crystal; space group; system; observed; functional; remark; result
MgPb2Sn2S5; R3m; (11-20) face, 6.0 Å film; -; r²SCAN+SOC; -; VBM depth below vacuum 4.6 eV
SrRh6SiAs3; P-6m2; neutral As-on-Rh antisite (12-fold site), 33-atom cell, from the pure elements; -; HSE06 hybrid DFT; doubtful: it includes the strain energy of another functional's geometry; defect formation enthalpy ΔHf 2.5 eV
MnCoRh2Al4; I4mm; -; -; DFT (PBEsol); -; "ρ 7.088 g/cm^3; average nearest-neighbor distance ⟨dNN⟩ 2.525 Å; lattice constant a 4.112 Å; lattice constant c 23.70 Å; mean nearest-neighbour (NN) distance of cobalt for a coordination number of 8 2.519 Å; mean nearest-neighbour (NN) distance of rhodium for a coordination number of 8 2.538 Å"
InRhBr6; C2; sheet, 1 layer; -; rev-vdW-DF2; -; electron affinity χ 4.9 eV
BiGaSe3; P21/m; (010) face, 11.7 Å film; -; HSE06 hybrid DFT; -; electron affinity χ 4.0 eV
GaAl2As2Sb; Imm2; (010) face, 6.2 Å film; -; DFT-LDA; doubtful: the gap is so narrow that the bands may be crossed or inverted; calculated lowest direct band-gap energy E_dir 0.803 eV
Ca2NiO4; Fd-3m; -; -; PBEsol+SOC; -; "maximum local spin moment 1.949 Bohr magnetons; maximum absolute m_orb over all atomic sites 0.105 Bohr magnetons"
Mg2Y2Cu; Ibam; (100) face, 6.4 Å film; -; r2SCAN meta-GGA; -; mean density of states in a window of roughly ±0.2 eV centred on EF 0.768 states/eV per atom
La3ScO6; Cmc21; P_O (site 1 of 4), 1 in 24; -; RS-DDH; -; "calculated width of the largest electronic gap close to EF 2.621 eV; calculated electronic gap between occupied and empty levels 1.913 eV; net spin magnetisation per cell 1 Bohr magnetons; maximum local spin moment 0.453 Bohr magnetons"
CaMg3; P63/mmc; (10-11) face, 11.8 Å film; -; r²SCAN+D4; -; mean density of states in a window of roughly ±0.2 eV centred on EF 0.616 states/eV per atom
Sr3GeSe4; Pmn21; neutral O interstitial, 32-atom cell; -; HSE06 hybrid DFT; -; "calculated width of the largest electronic gap close to EF 2.339 eV; calculated electronic gap between occupied and empty levels 2.339 eV"
VMn3Te8; -; Cr substituting for Mn in a sheet, 1 in 9; -; optB88-vdW; -; work function φ 5.0 eV
Co2TiO4; Imma; Zr_Ti, 1 in 4; -; DFT (PBEsol); not the ground state; ΔE_sub -0.4 eV
HfTl2Ga; Fmmm; -; -; r2SCAN meta-GGA; -; bulk modulus B0 81 GPa
YSc6InN8; C2/m; -; -; DD-RSH-CAM; -; "calculated width of the largest electronic gap close to EF 1.615 eV; calculated electronic gap between occupied and empty levels 1.615 eV"
kyanite (Al2SiO5); P-1; Au substituting for Al (site 4 of 4), 1 in 8; -; LDA+U; doubtful: the moment doesn't fit the electron count, so bands are partly filled on this k-mesh; "net spin magnetisation per cell 1.5 Bohr magnetons; maximum local spin moment 0.696 Bohr magnetons"
hcp Mg; P63/mmc; Pb_Mg, 1 in 36; -; r2SCAN meta-GGA; doubtful: the k-mesh, or the interpolation on it, may be too coarse; "lattice constant a 3.186 Å; lattice constant c 5.131 Å"
Zr5Ge3; P63/mcm; Ta_Zr (15-fold site), 1 in 20; -; HISS; -; mean density of states in a window of roughly ±0.4 eV centred on EF 0.396 states/eV per atom
Sr2PdIn2Sn4; I4/mmm; -; -; DFT (PBEsol); -; bulk modulus B0 53 GPa
V3B4; Immm; (010) face, 6.0 Å film; -; r2SCAN meta-GGA; -; work function φ 4.5 eV
FeAl3Si2; Pbcn; Zn substituting for Fe, 1 in 4; -; r2SCAN meta-GGA; -; mean density of states in a window of roughly ±0.4 eV centred on EF 0.272 states/eV per atom
TiTaB3; Cmcm; (001) face, 6.1 Å film; -; r²SCAN+SOC; -; mean density of states in a window of roughly ±0.2 eV centred on EF 0.387 states/eV per atom
Ba3SnCl2; -; (010) film, about 10 Å thick (on the ordered crystal's own axes), with Ca for the outermost Ba; -; BLYP; -; VBM depth below vacuum 2.3 eV
anti-ReO3 Cu3N; -; -; volume = 13.87 Å³/atom (diffraction); r2SCAN meta-GGA; -; average volume per atom 14 A^3/atom